Computed values

Formula	Space group	Case	Method	Remark	Result	expt.
ordered WSi1.5Ge0.5	Amm2	(010) slab, 9.2 Å film	DFT (PBE)	-	mean distance to the nearest neighbour 2.541 Å; distance between the film's outermost nuclei 7.523 Å; shortest distance between two atoms 2.494 Å	-
Ag7AuZn8 intermetallic	Pm-3m	-	DFT (PBEsol)	doubtful: it includes the strain energy of another functional's geometry	energy of mixing from AgZn and AuZn in the Pm-3m structure -4.014 meV/atom	-
tungsten aluminum nitride (WAlN2)	P3m1	(11-20) slab, 5.9 Å film	DFT (PBE)	-	ionization energy 3.72 eV	-
In2Al2S5O	C2	(100) slab, 13.6 Å film	r2SCAN meta-GGA	-	electron affinity 4.54 eV	-
sodium silver gold oxide (Na6AgAuO2)	Fm-3m	-	DFT (PBEsol)	-	mean electron mass 0.20 m_e	-
barium copper oxide (Ba2CuO3)	Immm	(001) slab, 6.5 Å film	DFT (PBE)	doubtful	density of states within about 0.2 eV of the Fermi level 0.117 states/eV per atom	-
iron aluminum fluoride (FeAlF5)	Immm	(100) slab, 9.0 Å film	DFT (PBE)	-	surface energy 0.61 J/m2	-
yttrium tantalum oxide (YTaO4)	P2_1/c	(010) slab, 9.9 Å film	RPBE	-	calculated band gap 3.71 eV	bulk YTaO4 (phase not stated): optical gap = 5.2 eV (luminescence excitation spectrum)
yttrium scandium indium nitride (Y2Sc2InN5)	R3m	-	DFT (PBEsol)	-	lattice constant a 3.312 Å; lattice constant c 39.99 Å	-
InGaO3	R-3	neutral H interstitial, 40-atom cell, from the pure elements	DFT (PBE)	-	defect formation energy 0.85 eV	-
CoPt2Al2 intermetallic	Imm2	(010) slab, 3.7 Å film	DFT (PBE)	-	mean distance to the nearest neighbour 2.417 Å; distance between the film's outermost nuclei 2.989 Å; shortest distance between two atoms 2.354 Å	-
AgInSSe	R3m	(11-20) surface, 7.7 Å film	DFT (PBEsol)	-	mean distance to the nearest neighbour 2.493 Å; distance between the film's outermost nuclei 7.050 Å; shortest distance between two atoms 2.378 Å	-
ordered Cd0.4Hg0.6Te	R3m	-	PET-OMat-S+D3(BJ) (machine-learned potential)	-	energy of formation -0.19 eV/atom	-
indium gallium aluminum nitride (In2GaAl3N6)	Cm	neutral nitrogen-site vacancy (site 1 of 6), 36-atom cell	revPBE+D3	-	calculated widest gap near the Fermi level 2.221 eV; calculated gap between filled and empty levels 0.000 eV	-
AgP2VSe6	C2	sheet, 1 layer	PBE+D3(BJ)	-	ionization energy 5.02 eV	-
ordered Sn0.5Ge0.5S2	I4_1/a	antimony substituting for germanium, 1 in 10	MACE-MPA-0+D3(BJ) (machine-learned potential)	-	substitution energy 1.07 eV	-
MgGe2O5	P-1	-	DFT (PBEsol)	-	mean electron mass 0.31 m_e	-
niobium carbide (Nb2C)	P-3m1	-	PET-OMat-S (machine-learned potential)	-	volume 14.3 Å³/atom	-
zirconium tantalum carbide (ZrTa4C5)	C2/m	titanium substituting for tantalum (site 2 of 2), 1 in 12	optB86b-vdW	-	density of states within about 0.4 eV of the Fermi level 0.294 states/eV per atom	-
PtNi2Cu2Al5 intermetallic	P3m1	neutral nickel self-interstitial, 30-atom cell, from the pure elements	r2SCAN meta-GGA	doubtful: it includes the strain energy of another functional's geometry	defect formation energy -0.85 eV	-
ZnTe	F-43m	-	DFT-LDA	-	lattice constant a 5.995 Å; density 5.949 g/cm³; mean distance to the nearest neighbour 2.596 Å; mean distance from Zn to its 4 nearest neighbours 2.596 Å	a = 6.102 Å (300 K), density = 5.636 g/cm³ (300 K)
manganese oxide (MnO2)	P4_2nm	hydrogen substituting for oxygen, 1 in 24	DFT (PBE)	-	lattice constant a 4.441 Å; lattice constant c 2.858 Å; mean distance from the doped site to its 3 nearest neighbours 1.926 Å; change in volume per atom 0.077 %	-
rocksalt CaSe	Fm-3m	(001) slab, 11.9 Å film	HSE06@PBE	-	calculated band gap 3.38 eV	bulk CaSe (Fm-3m): band gap = 3.85 eV
ruthenium iridium nickel silicide (RuIrNiSi6)	Imm2	-	DFT (PBEsol)	-	volume 14.3 Å³/atom	-